rubidium (Rb) (Im-3m, cubic), +1% uniaxial strain along [001] by RPBE => density of electronic states g(E) within roughly 0.2 eV on either side of the Fermi level 0.928 states/eV per atom, mean Fermi velocity ⟨v<sub>F</sub>⟩ 7.402 10⁵ m/s, strain energy -0.060 meV atom⁻¹, uniaxial stress (tension positive) -0.009 GPa
In2F (P-3m1) by GGA-PBEsol => heat of formation -1.09 eV atom⁻¹
low quartz (silica), at 1.5 GPa by non-SCC DFTB (tight binding) => mean atomic volume 11.7 Å3/atom [experimental value: SiO2 (P3221) at ambient pressure: volume 12.56 Å³/atom (298 K, diffraction)]
Hf2Sn2S7Se (Cm), -1% biaxial strain in the (001) plane by GGA-PBEsol => mean atomic volume 22.7 Å3/atom
MnCoPtPd (Pmmm) by GGA-PBEsol (remark: doubtful) => magnetization M 1.39 Bohr magnetons per atom
hafnium tantalum titanium silicide (HfTaTi<sub>2</sub>Si<sub>4</sub>) (Pmmm, orthorhombic) by vdW-DF-cx => density of electronic states g(E) within roughly 0.2 eV on either side of the Fermi level 0.563 states/eV per atom
cubic perovskite lead metastannate by LAK => B<sub>0</sub> 168 GPa
CaZrC4 (P-1), +3.6% biaxial strain in the (001) plane by MACE-MPA-0 (machine-learned potential) => strain energy 12.13 meV atom⁻¹, mean in-plane stress (negative in compression) 3.656 GPa
TiSiO4 (P2) by GGA-PBEsol => mean atomic volume 15.9 Å3/atom
chromium gallium selenide (Cr<sub>4</sub>GaSe<sub>8</sub>) (F-43m, cubic) by r²SCAN => magnetization M 0.69 Bohr magnetons per atom
gallium aluminum nitride (GaAl<sub>2</sub>N<sub>3</sub>) (C222, orthorhombic), at 7.5 GPa by GGA-PBEsol => conduction-band effective mass 0.37 m_e
L10 PdPt by r²SCAN => density of electronic states g(E) within roughly 0.2 eV on either side of the Fermi level 1.665 states/eV per atom, mean Fermi velocity ⟨v<sub>F</sub>⟩ 3.564 10⁵ m/s
NbSi3C2Ge2 (P3m1) by MACE-MPA-0 (machine-learned potential) => single-crystal elastic constant C44 23.04 GPa
ordered Sn<sub>0.25</sub>Ge<sub>0.5</sub>Si<sub>0.25</sub>O<sub>2</sub> (C2, monoclinic), -1.5% biaxial strain in the (100) plane by GGA-PBEsol => longest Ge–X distance (X = first-shell neighbor) 1.759 angstrom, ε<sub>⊥</sub> (normal to the (100) plane) 0.724 %
lanthanum manganese iron silicide (La<sub>4</sub>Mn<sub>3</sub>FeSi<sub>4</sub>) (Pmm2, orthorhombic), -3% biaxial strain in the (001) plane by LAK (remark: doubtful) => calculated bandgap 0.00 eV
TiFe<sub>3</sub> intermetallic (P4/mmm, tetragonal) by PET-OMat-S (machine-learned potential) => Hill-averaged shear modulus G<sub>H</sub> 73.74 GPa, VRH Young's modulus 189.5 GPa, single-crystal elastic constant C11 258.1 GPa, single-crystal elastic constant C12 104.0 GPa, single-crystal elastic constant C13 105.9 GPa, single-crystal elastic constant C33 188.5 GPa
Ba1 Ge1 O2, two-dimensional crystal by r²SCAN => conduction-band effective mass 1.16 m_e
ordered MoGe<sub>0.5</sub>Si<sub>1.5</sub> (Amm2, orthorhombic) by SevenNet-0 (machine-learned potential) => heat of formation -0.46 eV atom⁻¹
Ge1 O8 Ti2 Zr1 (P3, trigonal), at 8 GPa by r²SCAN => mean atomic volume 17.7 Å3/atom
thallium bismuth sulfide (TlBiS<sub>2</sub>) (R-3m, rhombohedral) by PET-OMat-S (machine-learned potential) => wavenumber of the lowest-lying optical phonon at the Brillouin zone centre (negative if imaginary) 37.23 1/cm
zirconium titanium molybdenum nitride (Zr<sub>2</sub>TiMoN<sub>4</sub>) (I-4m2, tetragonal), -2% biaxial strain in the (001) plane by r²SCAN => cell parameter a 4.372 angstrom, length of lattice vector c 8.895 angstrom, theoretical density 7.469 g/cc, average nearest-neighbour interatomic distance 2.172 angstrom, minimum first-shell distance around Mo 2.187 angstrom, longest Mo–X distance (X = first-shell neighbor) 2.235 angstrom
α-germanium telluride (R3m, rhombohedral) by MACE-MPA-0 (machine-learned potential) => Hill-averaged shear modulus G<sub>H</sub> 14.93 GPa, VRH Young's modulus 38.58 GPa, single-crystal elastic constant C11 72.87 GPa, single-crystal elastic constant C12 20.48 GPa, single-crystal elastic constant C13 20.36 GPa, single-crystal elastic constant C33 32.19 GPa [experimental value: shear modulus 23.4 GPa (ultrasonic pulse-echo time of flight), Young's modulus 50.9 GPa (resonant ultrasound spectroscopy at room temperature)]
TaNbFe4In2 (R-3m) by MACE-MPA-0 (machine-learned potential) => mean atomic volume 14.8 Å3/atom
tau-Ti<sub>2</sub>Co<sub>21</sub>B<sub>6</sub> by GGA-PBE => magnetization M 0.68 Bohr magnetons per atom
Ge1 S6 Ta1 V1, two-dimensional crystal, +6% uniaxial strain in its plane, at right angles to a shortest lattice vector, other dimensions held by DFT-LDA => EA 5.70 eV
Co3 Ge1 Pt1 S2 (R-3m, rhombohedral), on the lattice of PtCo3SnS2 by RPBE => magnetization M 0.47 Bohr magnetons per atom
hafnium carbide (HfC) (P6<sub>3</sub>/mmc, hexagonal) by revPBE => mean atomic volume 13.5 Å3/atom
potassium copper lanthanum chloride (K<sub>2</sub>CuLaCl<sub>6</sub>) (Fm-3m, cubic), at 2 GPa by GGA-PBEsol => calculated bandgap 2.21 eV
ordered FeGe<sub>0.25</sub>Si<sub>0.75</sub> (R3, rhombohedral) by PET-OMat-S (machine-learned potential) => heat of formation -0.38 eV atom⁻¹
o-hafnium oxide (Pca2<sub>1</sub>, orthorhombic), +1.6% biaxial strain in the (010) plane by GGA-PBEsol => calculated bandgap 4.29 eV [experimental value: HfO2 (phase not stated): band gap 5.6 eV (approximate, gate dielectric)]
FeCoPtNi (Pmmm), +1.6% uniaxial strain along [001] by GGA-PBEsol => density of electronic states g(E) within roughly 0.2 eV on either side of the Fermi level 0.720 states/eV per atom, electron spin polarization in an energy window around E<sub>F</sub> -45.97 %, maximum spin magnetic moment on a single atom 2.888 μB, strain energy 2.041 meV atom⁻¹
Hf1 K1 La1 O6 Pb1 (F-43m, cubic) by GGA-PBE (remark: doubtful) => hole effective mass (harmonic mean over directions) 1.417 m_e